Computed values

compound & space group & case & functional & atomic volume [A^3/atom] & experimental value \\
\hline
Ag2AuCu5 & #38 & - & MACE-MPA-0 (machine-learned potential) & 14.3 & - \\
scheelite-type barium molybdate & #88 & - & PET-MAD-S 1.6 (machine-learned potential) & 16.8 & volume 16.67 Å³/atom (298 K, diffraction) \\
CrCuPt6 & #225 & at 6 GPa & PBEsol & 13.9 & - \\
Ba3As2S8 & P-3m1 & -0.75% biaxial strain in the (0001) plane & PBEsol & 25.4 & - \\
C4H6N6S3 & #15 & - & r²SCAN+D3(BJ) & 11.7 & - \\
Sr2FeZnO6 & Fm-3m & at 3 GPa & MACE-MPA-0 (machine-learned potential) & 11.8 & - \\
Al4Ca2Ge3Li & #115 & - & mBEEF & 20.1 & - \\
AlNaSe4Si & #82 & - & PBEsol & 26.8 & - \\
ordered In0.6Ga0.4As0.6Sb0.4 & #44 & +1.5% [010] uniaxial strain & MACE-MPA-0 (machine-learned potential) & 29.9 & - \\
CdCoCsH6 & #149 & - & PBEsol & 13.2 & - \\
GeBiSe & C2/m & - & r²SCAN+D3(BJ) & 29.6 & - \\
CH6F6N3Bi & #166 & - & HSE06+D3 & 10.6 & - \\
GeLi2RaSe4 & #121 & -0.8% [100] uniaxial strain & PET-MAD-S 1.6 (machine-learned potential) & 27.4 & - \\
V3Mo3Sb2 & R32 & - & SevenNet-l3i5 (machine-learned potential) & 15.8 & - \\
MoNb3Ta2W6 & #71 & - & r2SCAN & 16.6 & - \\
Ca2GeS3 & #15 & - & PBEsol & 21.7 & - \\